Calculated properties

Task: estimate the DFT (r2SCAN) result for Sr2Cu2SSeF2 in P4mm.
Answer: unit-cell edge length a 3.991 angstrom and c lattice constant 8.772 angstrom

Task: estimate the DFT (r2SCAN) result for a Zn dopant on a Ge site (Zn_Ge) (9-fold site) in BaPd6Ge4 in P-6m2 (sublattice concentration 1/12).
Answer: unit-cell edge length a 7.288 angstrom, c lattice constant 4.129 angstrom, mean dopant-site bond length (CN = 9) 2.626 angstrom and relative change in volume per atom -0.296 %

Task: estimate the DFT (PBEsol) result for an In dopant on a Ge site (In_Ge) (site 2 of 2) in SnGe3O8 in C2 (sublattice concentration 1/6).
Answer: unit-cell edge length a 7.197 angstrom, b lattice parameter 7.030 angstrom, c lattice constant 7.601 angstrom, mean dopant-site bond length (CN = 4) 2.031 angstrom and relative change in volume per atom 4.297 %

Q: What does DFT (PBEsol) give for RuCo3Ge3Si in R3?
A: The unit-cell edge length a is 6.539 angstrom and the c lattice constant is 7.941 angstrom.

Task: estimate the DFT (r2SCAN) result for Ga4B3As7 in Cm.
Answer: unit-cell edge length a 6.486 angstrom, b lattice parameter 3.745 angstrom and c lattice constant 21.79 angstrom

Q: What does DFT (r2SCAN) give for a P dopant on a N site (P_N) (site 1 of 4) in HfTi5N4O6 in Cm (sublattice concentration 1/12)?
A: The unit-cell edge length a is 10.01 angstrom, the b lattice parameter is 3.902 angstrom, the c lattice constant is 9.973 angstrom, the mean dopant-site bond length (CN = 4) is 2.390 angstrom and the relative change in volume per atom is 2.592 %.

Task: estimate the DFT (r2SCAN) result for ZrTa5Al2C4 in P-3m1.
Answer: unit-cell edge length a 3.124 angstrom and c lattice constant 19.24 angstrom

Q: What does DFT (r2SCAN) give for an atomically thin sheet of CoO2?
A: The unit-cell edge length a is 2.776 angstrom and the thickness between the outermost atoms is 1.863 angstrom.

Q: What does DFT (r2SCAN) give for HfTaVC2 in R3m?
A: The unit-cell edge length a is 3.130 angstrom and the c lattice constant is 22.08 angstrom.

Task: estimate the DFT (r2SCAN) result for a Pt dopant on a Rh site (Pt_Rh) in IrRhZnAl in F-43m (sublattice concentration 1/8).
Answer: unit-cell edge length a 5.981 angstrom, mean dopant-site bond length (CN = 8) 2.620 angstrom and relative change in volume per atom 0.329 %

Task: estimate the r²SCAN+D3(BJ) result for Au in R-3m.
Answer: unit-cell edge length a 2.888 angstrom and c lattice constant 7.150 angstrom

Task: estimate the DFT (r2SCAN) result for CaYPd6 in P-6m2.
Answer: unit-cell edge length a 5.853 angstrom and c lattice constant 4.665 angstrom

Task: estimate the DFT (PBEsol) result for a Lu dopant on a Mo site (Lu_Mo) in β-MoGe2 (sublattice concentration 1/9).
Answer: unit-cell edge length a 3.324 angstrom, c lattice constant 8.287 angstrom, mean dopant-site bond length (CN = 10) 2.790 angstrom and relative change in volume per atom 2.862 %

Task: estimate the r²SCAN+rVV10 result for SnMoTe4 in P-6m2.
Answer: unit-cell edge length a 3.640 angstrom and c lattice constant 14.91 angstrom

Q: What does DFT (r2SCAN) give for Rh6BSn4 in P63/mmc?
A: The unit-cell edge length a is 5.616 angstrom and the c lattice constant is 13.74 angstrom.
Experiment gives Rh6BSn4 (P63/mmc) a = 5.6, c = 13.675 Å (diffraction).

Q: What does DFT (r2SCAN) give for a K dopant on an Y site (K_Y) in fergusonite YNbO4 in C2/c (sublattice concentration 1/4)?
A: The unit-cell edge length a is 7.111 angstrom, the b lattice parameter is 11.18 angstrom, the c lattice constant is 5.091 angstrom, the mean dopant-site bond length (CN = 8) is 2.601 angstrom and the relative change in volume per atom is 4.490 %.

Task: estimate the hybrid DFT (HSE06) result for CdZnS2 in Pmc2_1.
Answer: unit-cell edge length a 3.977 angstrom, b lattice parameter 6.956 angstrom, c lattice constant 6.533 angstrom, volumetric mass density 4.446 g/cm^3, mean nearest-neighbour distance 2.400 angstrom and closest atom–atom distance 2.347 angstrom

Q: What does DFT (r2SCAN) give for a Pb dopant on a Ga site (Pb_Ga) (site 3 of 7) in Ga7PAs5Sb in P1 (sublattice concentration 1/14)?
A: The unit-cell edge length a is 4.089 angstrom, the b lattice parameter is 7.062 angstrom, the c lattice constant is 12.20 angstrom, the mean dopant-site bond length (CN = 4) is 2.730 angstrom and the relative change in volume per atom is 3.515 %.

Q: What does DFT (r2SCAN) give for a Ga dopant on a Zn site (Ga_Zn) in Ta4ZnC2P in P-6m2 (sublattice concentration 1/4)?
A: The unit-cell edge length a is 3.215 angstrom, the c lattice constant is 12.43 angstrom, the mean dopant-site bond length (CN = 6) is 2.824 angstrom and the relative change in volume per atom is -0.078 %.

Q: What does DFT (PBEsol) give for Sr6Sn2O in P-3m1?
A: The unit-cell edge length a is 7.300 angstrom, the c lattice constant is 6.021 angstrom, the volumetric mass density is 4.656 g/cm^3, the mean nearest-neighbour distance is 2.787 angstrom and the ⟨d_NN⟩ for Sr is 2.548 angstrom.

Task: estimate the DFT (r2SCAN) result for La5YSb6 in C2/m.
Answer: unit-cell edge length a 7.968 angstrom, b lattice parameter 13.80 angstrom and c lattice constant 7.970 angstrom

Q: What does DFT (r2SCAN) give for a Pd dopant on a Rh site (Pd_Rh) in HfRh2Ga in P4/mmm (sublattice concentration 1/16)?
A: The unit-cell edge length a is 4.184 angstrom, the c lattice constant is 3.519 angstrom, the mean dopant-site bond length (CN = 12) is 2.822 angstrom and the relative change in volume per atom is 0.460 %.

Q: What does DFT (r2SCAN) give for a Sn dopant on a Sb site (Sn_Sb) in Sc4SbTe3 in Cmmm (sublattice concentration 1/4)?
A: The unit-cell edge length a is 8.353 angstrom, the b lattice parameter is 11.79 angstrom, the c lattice constant is 4.158 angstrom, the mean dopant-site bond length (CN = 6) is 2.861 angstrom and the relative change in volume per atom is 0.095 %.

Q: What does DFT (r2SCAN) give for an Ag dopant on an Au site (Ag_Au) in LaAuBi2 in P4/nmm (sublattice concentration 1/8)?
A: The unit-cell edge length a is 4.676 angstrom, the c lattice constant is 10.33 angstrom, the mean dopant-site bond length (CN = 12) is 3.199 angstrom and the relative change in volume per atom is 0.179 %.

Task: estimate the DFT (r2SCAN) result for Zr substituting for V in Ta2VMoC2 in P3m1 (1 in 4).
Answer: unit-cell edge length a 3.071 angstrom, c lattice constant 9.632 angstrom, mean dopant-site bond length (CN = 3) 2.219 angstrom and relative change in volume per atom 2.878 %

Q: What does DFT (PBEsol) give for L12 Pu3Ga (remark: not the ground state)?
A: The unit-cell edge length a is 4.441 angstrom, the volumetric mass density is 15.20 g/cm^3, the mean nearest-neighbour distance is 3.140 angstrom and the closest atom–atom distance is 3.140 angstrom.
As measured, it has a = 4.507 Å and a density of 14.29 g/cm³ (β (high temperature), partially ordered AuCu3 type, X-ray).

Q: What does DFT (PBEsol) give for Ga6AlP3As4 in Imm2?
A: The unit-cell edge length a is 3.936 angstrom, the b lattice parameter is 3.936 angstrom and the c lattice constant is 38.95 angstrom.

Task: estimate the DFT (r2SCAN) result for SrMoF6 in P312.
Answer: unit-cell edge length a 5.392 angstrom and c lattice constant 5.354 angstrom

Task: estimate the DFT (r2SCAN) result for a Mn dopant on a Mo site (Mn_Mo) in TiTa2Mo6 in P-31m (sublattice concentration 1/18).
Answer: unit-cell edge length a 7.690 angstrom, c lattice constant 2.802 angstrom, mean dopant-site bond length (CN = 8) 2.708 angstrom and relative change in volume per atom -1.037 %

Task: estimate the DFT (r2SCAN) result for β-Mn-type Pd3Ag2S.
Answer: unit-cell edge length a 7.287 angstrom
As measured, it has a = 7.247 Å (powder X-ray diffraction).

Q: What does DFT (r2SCAN) give for VPd14Ga in P4/mmm?
A: The unit-cell edge length a is 5.520 angstrom and the c lattice constant is 7.714 angstrom.

Task: estimate the DFT (r2SCAN) result for NiSi2 in Fm-3m.
Answer: unit-cell edge length a 5.385 angstrom, volumetric mass density 4.885 g/cm^3, mean nearest-neighbour distance 2.332 angstrom and mean nearest-neighbour (NN) distance of nickel for a coordination number of 8 2.332 angstrom
As measured, it has a = 5.4 Å (C1) and a density of 4.83 g/cm³.